Simulation summary

r²SCAN predicts that Ba₂Pd₃Tl (0001) (space group R3̄m, #166) has a surface energy γ of 0.55 J m⁻².

Our DFT code (PBE-D3) gives the solid with formula unit GaSc[Ir(CN)₆]2 a volumetric elastic modulus of 40.1 GPa, a H₂O binding energy (BE) of 31.9 kJ/mol and a density of 2.34 g/cm³.

VASP (PBE) predicts that a diamond-cubic carbon layer with a thickness of 6 µm and a doping concentration of 5×10¹⁶ cm⁻³ (remark: an upper limit) has a decimal logarithm of the current density due to tunnelling at breakdown of -20 A/cm².

r2SCAN+rVV10 predicts that Na₂Ce₂RhAs₃ (space group P6₃/mmc, #194) has a volume per atom of 23.1 Å³ per atom.

r2SCAN+rVV10 predicts that ThNH (100) (space group P4₂/mmc, #131) has a surface energy γ of 1.27 J m⁻².

r²SCAN predicts that Tm₂Ni₄InGa (space group Pmm2, #25) (remark: 4f moments left out) has a net magnetization of 0.00 μB per atom.

HSE gives RbTaO₃ (space group Pm3̄m, #221) a calculated band gap of 3.46 eV.

Our DFT code (PBEsol) gives Si: the Si(001) surface with 2 As and 4 H added, structure 6dc2af a total energy change from the initial state of 0.78 eV.

DD-r2SCANH gives LiBeSi₃N₅ (space group P2₁, #4) a difference between the lowest direct and fundamental band gaps (E_dir − Eg) in DD-r2SCANH of 0.05 eV.

VASP (PBE) gives −1%-strained cubic SiC(111) with its carbon face fully functionalized by equal numbers of CN groups, NC groups and P atoms (remark: counted from the hydrogen-terminated face) a change in surface stress (Δf) of -5.32 N/m.

HSE predicts that La₃BiO₄I₄ (space group Pmm2, #25) has a calculated minimum vertical gap between the valence and conduction bands of 3.92 eV.

r²SCAN predicts that MgAu₂Ga (space group P6₃/mmc, #194) has a net magnetization of 0.00 μB per atom.

r2SCAN+rVV10 predicts that PbCd₂F₆ (space group P3̄1m, #162) has a net magnetization of 0.00 μB per atom.

r2SCAN+D4 gives α-GeSe (space group Pnma, #62) a net magnetization of 0.00 μB per atom.

RPBE predicts that the (001) surface of PaUAs4 (space group Pmma) has a RPBE ΔE_ads(*H) of 0.32 eV, a ΔE_ads(CO) at the RPBE level of -0.46 eV and a RPBE adsorption energy of H relative to that of CO of 0.79 eV.

r2SCAN+rVV10 gives LiTiON (space group P-3m1) a heat of formation of -2.00 eV per atom.

r2SCAN+rVV10 predicts that TlScS₂ (space group P6₃/mmc, #194) has a volume per atom of 22.8 Å³ per atom.

r2SCAN+D4 predicts that ThTeF₂ (space group I4̄m2, #119) has a density of 7.05 g/cm³ and a ΔE vs. competing phases of 65 meV per atom.

r²SCAN predicts that BaBiO₂Cl (space group Cmcm, #63) has a volume per atom of 22.1 Å³ per atom.

r2SCAN+rVV10 predicts that SrCaZn₂F₈ (space group I4̄, #82) has a volume per atom of 13.3 Å³ per atom.

PBEsol ΔSCF, scaled to measurement gives CaSiN2 (space group I-42d) an estimated E_abs (Ce³⁺, lowest 4f→5d) of 2.58 eV.

B3LYP-D3(BJ) saddle energies with OrbMol vibrations in transition-state theory and a hole-coating simulation gives Ge(iPr)Cl2(N(CCF)C(C)(C)C), 400 °C a base-10 logarithm of the exposure in Pa·s needed to coat the hole of 3.32.

PBEsol barriers and modes in the five-frequency model gives Ge in a dilute Cu–Ge alloy at 495 °C and +1.5 GPa (remark: positive pressure is hydrostatic tension) a log base 10 of the solute diffusivity in square centimeters per second of -13.78.

Our DFT code (PBEsol) predicts that MgO: MgO with 2 B and 1 H added, and 3 Mg removed, in charge state −2, structure 7f6306 has a total energy change from the initial state of -3.59 eV.

HSE (33% exact exchange) with PBEsol spin-orbit shift predicts that 10^15 cm⁻³ Li-doped CuI from growth at 290 °C and anion share 1 has a thermal ionisation energy of the acceptor of 0.150 eV.

r²SCAN predicts that Th₁₆As₂O₂₉ (space group Fmm2, #42) has a volume per atom of 16.1 Å³ per atom.

Our DFT code (r2SCAN) predicts that niobium-doped WSe₂ with a dopant concentration of 10^20.6 cm⁻³, annealed at 425 °C after growth at 1100 °C, an anion share of 0.3 and a hydrogen partial pressure of 10^−3.5 bar has a log₁₀ of the valence-band hole concentration in cm⁻³ of 20.60, a thermal ionisation energy of the acceptor of 0.0823 eV, a log₁₀ of the solubility C_sol in cm⁻³ of 21.08 and a dopant chemical potential relative to saturation of -0.328 eV.

r²SCAN predicts that Hf₆Co₇Ga₁₆ (space group Fm3̄m, #225) has a largest site-resolved magnetic moment of 0.70 Bohr magnetons, a net magnetization of 0.12 T and an abs((N_↑ − N_↓)/(N_↑ + N_↓)) at EF of 50 %.

r²SCAN gives ZrO2: monoclinic ZrO2 with 2 N and 3 H added, in charge state +1, structure e28dae a total energy change from the initial state of 0.23 eV.

HSE06+D3 gives norsethite BaMg(CO₃)₂ (space group R3̄c, #167) a calculated minimum vertical gap between the valence and conduction bands of 6.36 eV, a density of 3.90 g/cm³ and a ΔE vs. competing phases of 0 meV per atom. As measured, BaMg(CO3)2 (norsethite, R32) has a density of 3.838 g/cm³ (powder, X-ray density).

r²SCAN gives an interstitial H atom in TbThAl₆ (space group P6̄m2, #187) (remark: 4f moments left out) a H binding energy (one added atom) of -0.28 eV, a volume occupied by a single inserted H atom of 1.1 Å3 and a change in total magnetic moment of the cell on adding one H atom of 0.00 Bohr magnetons.

r²SCAN gives FeCoP4 (space group P2/m) (remark: the magnetic order is undecided) a net magnetization of 0.17 μB per atom.